Calculated properties

ordered AlP0.5Sb0.5 (#160), +0.75% uniaxial strain along [0001] | HSE06 hybrid DFT | V/N: 25 Å^3/atom
CaAl2O4 (Cmcm) | DFT-LDA | calculated lowest direct bandgap: 4.411 eV
Sc2MnRu2Sn (#12) | r2SCAN meta-GGA | net magnetization: 0.5 μ_B/atom
Y4AgGa (#123) | GGA-PBEsol | ρ(300 K): 137 μΩ-cm
W4PdSi5 (#123) | r2SCAN meta-GGA | V/N: 14 Å^3/atom
magnesium telluromolybdate (#149) | LDA+U | bulk elastic modulus: 132 GPa
ScAgSe2 (#113) | GGA-PBEsol | V/N: 21 Å^3/atom
rock-salt zinc(II) oxide (#225), +1.5% uniaxial strain along [001] | SCAN+rVV10 | V/N: 10 Å^3/atom; vs experiment: unstrained ZnO (P63mc): volume 11.80 Å³/atom (diffraction)
CaSnSSe (#25) | PET-OMAD-S (machine-learned potential) | Voigt–Reuss–Hill shear modulus: 24.27 GPa | Young's modulus (Voigt–Reuss–Hill average): 61.49 GPa | Poisson's ratio (Voigt–Reuss–Hill average): 0.267 | polycrystalline longitudinal elastic wave velocity vl: 4.094 km/s | transverse sound velocity vt of the polycrystalline aggregate: 2.308 km/s | θD from the mean sound velocity: 262.9 K
Mg2GaSn (#139), on the lattice of Mg2AlSn | HISS+SOC | calculated energy band gap: 0.0 eV
HfAs2O6F2 (P-3m1), on the lattice of HfP2O6F2 | SevenNet-l3i5+D3(BJ) (machine-learned potential) | lowest ω_opt(Γ) (< 0 if imaginary): -119.6 cm⁻¹
ordered Hg0.5Zn0.5Se0.25Te0.75 (#115) | GGA-PBEsol | elastic constant C44: 25.02 GPa | Poisson's ratio (Voigt–Reuss–Hill average): 0.336 | polycrystalline longitudinal elastic wave velocity vl: 3.221 km/s | transverse sound velocity vt of the polycrystalline aggregate: 1.601 km/s | θD from the mean sound velocity: 172.9 K
CoMn2Ni (#123), on the lattice of CoPt2Ni | MS0 | average DOS within approximately ±0.2 eV of the Fermi level: 0.398 states/eV per atom | mean Fermi velocity ⟨vF⟩: 5.058 10⁵ m/s | electron spin polarization in an energy window around EF: -21.03 % | largest atomic spin magnetic moment: 3.796 Bohr magnetons
ordered Al0.5In0.5Ni (#194) | OFR2 | calculated energy band gap: 0.0 eV
W3Te5Se (Cm) | r2SCAN meta-GGA (remark: doubtful: it includes the strain energy of another functional's geometry) | enthalpy of formation: -0.2 eV atom⁻¹
ordered Sn0.25Ge0.25Si0.5O2 (#71) | GGA-PBEsol | hole eff. mass (directional harmonic avg.): 1.311 mₑ | Voigt–Reuss–Hill shear modulus: 140.1 GPa | Young's modulus (Voigt–Reuss–Hill average): 353.7 GPa | Poisson's ratio (Voigt–Reuss–Hill average): 0.262 | polycrystalline longitudinal elastic wave velocity vl: 8.823 km/s